Computed values

Calculations on CrGeY$_6$ (P$\bar{4}$) with r2SCAN yield a volume of 28.9 Å³/atom.
Calculations on CuNO$_6$W (P$\bar{6}$2m) with r2SCAN+rVV10 yield a volume of 12.4 Å³/atom.
With r2SCAN, we obtain for Cd$_2$Pb$_2$Sr$_3$ (Immm) a volume of 34.0 Å³/atom.
Calculations on MgCdZnO3 (P21/m) with r2SCAN yield a volume of 12.5 Å³/atom.
With r2SCAN, we obtain for CaLaPtAuAs2 (Pmma) a volume of 22.6 Å³/atom.
Experiment gives BFeO4Pb (Pnma) a volume of 12.43 Å³/atom (diffraction). Calculations on BFeO$_4$Pb (Pnma) with r2SCAN+U+rVV10 yield a volume of 12.4 Å³/atom.
Experimentally, YP (Fm-3m) has a volume of 22.69 Å³/atom (diffraction). With r2SCAN+rVV10, we obtain for rocksalt yttrium phosphide a volume of 22.8 Å³/atom.
With r2SCAN+U, we obtain for Cu4VO4 (P21/m) a volume of 11.1 Å³/atom.